Simulation summary

According to PET-OMat-S (machine-learned potential), Ni2H in No. 166 (+1% uniaxial strain along [0001]) has an energy relative to the unstrained structure of 0.505 meV/atom and a uniaxial tensile stress (negative in compression) of 2.113 GPa.
According to PBE, TiNbSi2 in No. 47 has a density of states N(E) averaged over approximately E_F ± 0.2 eV of 0.582 states/eV per atom and a mean Fermi speed of 4.651 10⁵ m/s.
At the PBEsol level, AgAuS in Fddd (remark: doubtful: the gap is so narrow that the bands may be crossed or inverted) shows a calculated band-gap energy of 0.13 eV.
According to r2SCAN, NbVO4 in No. 65 (+2.25% uniaxial strain along [001]) has a density of states N(E) averaged over approximately E_F ± 0.2 eV of 0.225 states/eV per atom, a spin polarization near E_F of 92.16 %, a maximum local spin moment of 1.795 μ_B, an energy relative to the unstrained structure of 0.008 meV/atom and a uniaxial tensile stress (negative in compression) of 0.552 GPa.
At the PBEsol level, BiCl3 in Pm-3m (-1% biaxial strain in the (001) plane) (remark: doubtful: the k-mesh, or the interpolation on it, may be too coarse) shows a one-third of the trace of the high-frequency dielectric tensor of 5.103 and an isotropically averaged refractive index n(λ → ∞) of 2.259.
According to HSE06, In3AlP3As in No. 156 (on the lattice of Ga3AlP3As) has a calculated E_g (direct) of 1.852 eV.
According to PBE+D3(BJ), BiSbTe2 in No. 156 (-1.2% uniaxial strain along [1-100]) has an a-axis lattice constant of 4.259 angstrom, a cell length c of 24.84 angstrom, a crystallographic density D_x of 7.419 g/cm³, an average nearest-neighbor distance of 3.043 angstrom, a minimum distance from Bi to its nearest neighbors of 2.982 angstrom and a distance from Bi to its farthest first-shell neighbor of 3.266 angstrom.
At the PBEsol level, PbTi2SiO8 in No. 156 shows a m_e* of 0.77 m0.
At the rSCAN level, 2H-WSe2 (+1.5% biaxial strain in the (0001) plane) shows a calculated band-gap energy of 0.95 eV. Experiment gives unstrained WSe2 (layered bulk crystal, P63/mmc) a band gap of 1.32 eV (scanning tunnelling spectroscopy).
According to MACE-MPA-0 (machine-learned potential), MoFe2B4 in No. 71 has a mean atomic volume of 8.2 Å3/atom. As measured, it has a volume of 8.47 Å³/atom (diffraction).
According to RPBE, Mn2PtNi in Pmmm (remark: doubtful) has a frequency of the lowest Γ-point optical mode (negative values denote imaginary frequencies) of 106.6 cm^-1.
According to LDA, BaYMn2O5 in No. 123 (spins ferromagnetic) has a density of states N(E) averaged over approximately E_F ± 0.2 eV of 0.352 states/eV per atom, a spin polarization near E_F of -8.13 % and a maximum local spin moment of 3.373 μ_B. In experiments on BaYMn2O5 (P4/nmm), the ordered moment is 2.91 μB (for Mn, powder neutron diffraction).
At the HSE06 level, CdMgSSe in No. 160 shows a calculated E_g (direct) of 2.863 eV.
At the PBEsol level, LiAgCSe3 in No. 9 (at 3 GPa) shows a calculated band-gap energy of 0.66 eV.
At the rigid-ion Morse (force field) level, orthorhombic perovskite BaTiO3 (+2% biaxial strain in the (001) plane) (remark: doubtful) shows a mean atomic volume of 13.2 Å3/atom. In experiments on unstrained BaTiO3 (Amm2), the volume is 12.85 Å³/atom (diffraction).
At the MACE-MPA-0 (machine-learned potential) level, Ca2CrReO6 in No. 225 shows a mean atomic volume of 12.0 Å3/atom.
At the PBE level, TiOH2 in No. 123 shows a calculated E_g (direct) of 0.150 eV.
At the PBE level, MnP-type FeAs in Pnma (+1.2% biaxial strain in the (010) plane) shows a net magnetic moment μ of 0.00 μB per atom.
At the LDA level, antifluorite Na2Se in Fm-3m (+2% biaxial strain in the (110) plane) shows an energy relative to the unstrained structure of 3.513 meV/atom and an average in-plane stress (tensile positive) of 1.055 GPa.
At the r2SCAN level, Ti2PdRuSi4 in No. 6 (at 3 GPa) shows a density of states N(E) averaged over approximately E_F ± 0.2 eV of 0.596 states/eV per atom.
At the PBE level, high-temperature clinoenstatite (MgSiO3) in No. 15 (-2% uniaxial strain along [001]) shows a distance from Si to its farthest first-shell neighbor of 1.687 angstrom and a mean strain normal to the load axis of 0.495 %.
According to PET-OMat-S (machine-learned potential), L10 FeNi (+2% biaxial strain in the (001) plane) has a frequency of the lowest Γ-point optical mode (negative values denote imaginary frequencies) of 206.3 cm^-1.
According to r2SCAN, β-Mg3As2 in P-3m1 (remark: without LO-TO splitting) has an ω_max(Γ) of 293 cm^-1.
According to PET-OMat-S+D3(BJ) (machine-learned potential), YSc3InN5 in No. 8 (+2.4% uniaxial strain along [010]) has a mean atomic volume of 12.3 Å3/atom.